Calculations on a Ti dopant on an Al site (TiAl) in Li₂GaAlO₄ (C222₁, no. 20) (x_Ti = 12.5%) with GGA-PBEsol yield a largest spin moment on one atom of 0.400 μB.

With r²SCAN, we obtain for a neutral C vacancy (VC) (site 2 of 2) in 4H-carborundum (72-atom simulation cell) a largest spin moment on one atom of 0.100 μB.

With GGA-PBEsol, we obtain for the (100) surface of CrTaO4 (Pmn21) (9.1 Å film) a largest spin moment on one atom of 2.274 μB.

With LDA+U, we obtain for NiTiO₂Br₂ (Pmm2, no. 25) a largest spin moment on one atom of 1.615 μB.

With r²SCAN, we obtain for a Pb dopant on a Bi site (PbBi) in β-bismuth tetratitanate (1 out of 4) a largest spin moment on one atom of 0.146 μB.

Calculations on spinel cadmium selenochromite (Fd3̄m, no. 227) with LDA (VWN) yield a largest spin moment on one atom of 2.820 μB.

With GGA-PBEsol, we obtain for manganous sulfide (MnS) (R3̄m, no. 166) a largest spin moment on one atom of 3.935 μB. When MnS (Fm-3m) is measured, the ordered moment is 4.54 μB (powder, for Mn, 4.2 K, neutron diffraction).

With PW91, we obtain for a neutral H vacancy (VH) in Sr₂MgH₆ (P3̄m1, no. 164) (27-atom simulation cell) a largest spin moment on one atom of 0.053 μB.